First-principles data

2H-WS2 (space group P63/mmc, hexagonal) by r2SCAN+D4 => calculated least direct gap 1.89 eV [experiment: smallest direct gap = 1.97 eV (spectroscopic ellipsometry)]
KAg3TiTe4 (space group P-43m, cubic) by HSE06 => calculated least direct gap 2.25 eV, calculated band gap with spin-orbit coupling 1.88 eV
KLiO (space group P4/nmm, tetragonal) by HSE06 => calculated least direct gap 5.10 eV
cubic CdO2 (space group Pa-3, cubic) by r2SCAN => calculated least direct gap 1.95 eV
AgCoF6 (space group P-1) by r2SCAN+U => calculated least direct gap 0.90 eV
TlErTe2 (space group R-3m) by HSE06 (remark: 4f levels left out) => calculated least direct gap 2.01 eV, calculated band gap with spin-orbit coupling 0.83 eV
AgCuCdSnSe4 (space group I-4) by HSE06 => calculated least direct gap 0.61 eV, calculated band gap with spin-orbit coupling 0.52 eV
K2Zn3Se4 (space group Ibam, orthorhombic) by HSE06 => calculated least direct gap 3.12 eV [experiment: K2Zn3Se4 (P2/c): band gap = 3.0 eV (powder, diffuse reflectance)]
Ba3Ga3TaSi2O14 (space group P321, trigonal) by HSE06 => calculated least direct gap 5.74 eV, calculated band gap with spin-orbit coupling 5.62 eV, density 5.46 g/cm³, energy above competing phases -17 meV/atom
Bi4MgTe7 (space group P-3m1, trigonal) by HSE06 => calculated least direct gap 0.84 eV, calculated band gap with spin-orbit coupling 0.12 eV
Tl2Ti2O5 (space group C2/m, monoclinic) by HSE06 => calculated least direct gap 3.26 eV, calculated band gap with spin-orbit coupling 3.12 eV, density 6.57 g/cm³, energy above competing phases 38 meV/atom
Bi4CdTe7 (space group P-3m1) by HSE06 => calculated least direct gap 0.74 eV, calculated band gap with spin-orbit coupling 0.12 eV
CdZnGe2P4 (space group I-4, tetragonal) by HSE06 => calculated least direct gap 1.90 eV, calculated band gap with spin-orbit coupling 1.83 eV
La4Al6O15 (space group C2/c, monoclinic) by HSE06 => calculated least direct gap 6.14 eV, calculated band gap with spin-orbit coupling 6.11 eV, density 4.69 g/cm³, energy above competing phases 93 meV/atom
Ca2Sn3O8 (space group R-3m) by HSE06 => calculated least direct gap 4.35 eV, density 5.19 g/cm³, energy above competing phases 9 meV/atom
CuSbSe (space group Pnma) by HSE06 => calculated least direct gap 0.59 eV, calculated band gap with spin-orbit coupling 0.32 eV
Ag2CdGeTe2Se2 (space group C2, monoclinic) by HSE06+D3 => calculated least direct gap 0.88 eV, calculated band gap with spin-orbit coupling 0.72 eV, density 6.09 g/cm³, energy above competing phases 51 meV/atom
Mg2CdZn2Se5 (space group Imm2) by r2SCANh => calculated least direct gap 2.54 eV, density 4.52 g/cm³, energy above competing phases 13 meV/atom
CaTi2O5 (space group Pmmn, orthorhombic) by HSE06 => calculated least direct gap 4.83 eV
chalcopyrite CuGaSe2 (space group I-42d) by HSE06 => calculated least direct gap 1.39 eV, calculated band gap with spin-orbit coupling 1.33 eV [experiment: band gap = 1.65 eV (chalcopyrite, 298 K), band gap = 1.73 eV (chalcopyrite, low temperature)]
yellow-phase RbSnI3 (space group Pnma) by HSE06 => calculated least direct gap 2.68 eV
Cu2MgO3 (space group Pmmn) by r2SCAN+U => calculated least direct gap 2.10 eV [experiment: band gap = 1.0 eV]
Ba4InTaO8 (space group Cmmm, orthorhombic) by HSE06 => calculated least direct gap 4.99 eV, calculated band gap with spin-orbit coupling 4.86 eV
LiIn5S8 (space group P-42m) by HSE06 => calculated least direct gap 2.42 eV, calculated band gap with spin-orbit coupling 2.36 eV